Computed values

| Compound | Space group | System | observed | Method | Remark | Atomic volume [Å3/atom] |
|---|---|---|---|---|---|---|
| Zn3Cr4O6F6 | I-43m | - | - | PBE+U | - | 15 |
| CdZnSSe | P3m1 | - | - | PET-MAD-S 1.6 (machine-learned potential) | - | 24 |
| HgCdSTe | P-4m2 | - | - | MACE-MPA-0 (machine-learned potential) | - | 32 |
| WSiC2 | P63mc | external pressure of 5 GPa | - | PET-OMAD-S (machine-learned potential) | - | 11 |
| α-MnTe | P63/mmc | spins alternating (0001) planes | MnTe (P63/mmc): volume 24.89 Å³/atom (diffraction) | DFT (PBE) | - | 23 |
| cubic perovskite cesium trifluorostannate | - | - | CsSnF3 (P21/c): volume 22.72 Å³/atom (296 K, diffraction) | PET-OMat-S (machine-learned potential) | - | 22 |
| BiSbSeTe2 | R3m | - | - | PBE+D3(BJ) | - | 31 |
| KNaTa2O6 | P4/mmm | - | - | SevenNet-0 (machine-learned potential) | - | 13 |
| Ba3BPO3 | P63/mmc | +2% (0001) biaxial strain | unstrained Ba3BPO3 (P63/mmc): volume 22.13 Å³/atom (diffraction) | r2SCAN meta-GGA | - | 23 |
| gold sesquioxide | Fdd2 | +1.6% [001] uniaxial strain | unstrained Au2O3 (Fdd2): volume 12.95 Å³/atom (diffraction) | CHGNet 0.3.0 (machine-learned potential) | - | 14 |
| Ti2S3Se | P3m1 | +1.5% (0001) biaxial strain | - | rev-vdW-DF2 | - | 20 |
| orthorhombic tungsten(IV) telluride | - | +2% [010] uniaxial strain | - | r2SCAN+D3(BJ) | - | 26 |
| AlB3As4 | P-43m | - | - | r2SCAN meta-GGA | - | 16 |
| Nb3Ta3Al2 | Pmm2 | - | - | r2SCAN meta-GGA | - | 17 |
| Ge2Si3 | R3m | +2% biaxial strain in the (0001) plane | - | DFT (PBEsol) | - | 22 |
| CsHgAs3O6 | R3 | -1% (0001) biaxial strain | - | r2SCAN meta-GGA | - | 20 |
| indium monophosphide | - | - | volume 25.03 Å³/atom (diffraction) | PBE+D3(BJ) | - | 26 |
| Co2NiSi6 | P-3m1 | at 4 GPa | - | r2SCAN meta-GGA | - | 12 |
| InAlO3 | R-3c | - | - | DFT (PBEsol) | - | 10 |
| Ti2NbVO8 | Cm | -1% (001) biaxial strain | - | DFT (PBEsol) | - | 12 |
| Pb2NbSnO6 | P4mm | - | - | MACE-MPA-0 (machine-learned potential) | doubtful: it relaxed to a cell whose proportions differ from the given one's by over 8% | 16 |
| BaFeCoAs2 | I-4m2 | - | - | MACE-MPA-0 (machine-learned potential) | - | 20 |
| MgZnSi2O6 | R3 | - | - | DFT-LDA | - | 9 |
| KAlO2 | Fd-3m | - | KAlO2 (Pbca): volume 14.35 Å³/atom (300 K, diffraction) | RPBE | - | 17 |